MgPbSe2 (R3m, no. 160); r2SCAN meta-GGA; electron effective mass 0.48 electron masses
K3NbO8 (I-42m, no. 121); SCAN; theoretical smallest direct gap 3.457 eV
ordered Mg0.75Zn0.25O (Cmmm, no. 65); MACE-MPA-0 (machine-learned potential); shear modulus (Hill average) 96.08 GPa; Young's modulus (Hill average) 238.6 GPa
AlAsO4 (I-4, no. 82); GGA-PBEsol; formation energy -1.96 eV per atom; vs measured: AlAsO4 (P3121): formation enthalpy -1431.1 kJ/mol (298.15 K)
Au (Fm-3m); PBEsol+D3(BJ); density of states within about 0.2 eV of the Fermi level 0.279 states/eV per atom; mean Fermi velocity 13.51 10⁵ m/s
tetragonal HfO2, +1.6% biaxial (001) strain at constant perpendicular cell length; GGA-PBE; energy relative to the unstrained cell 9.967 meV/atom; mean in-plane stress, positive in tension 8.856 GPa
InSb (P-6m2, no. 187); DFT-LDA; volume 25.2 Å³ per atom; vs measured: InSb (F-43m): volume 33.85 Å³/atom (diffraction)
Fe2PtPd (Pmm2, no. 25), spin polarization neglected; GGA-PBE; density of states within about 0.4 eV of the Fermi level 1.897 states/eV per atom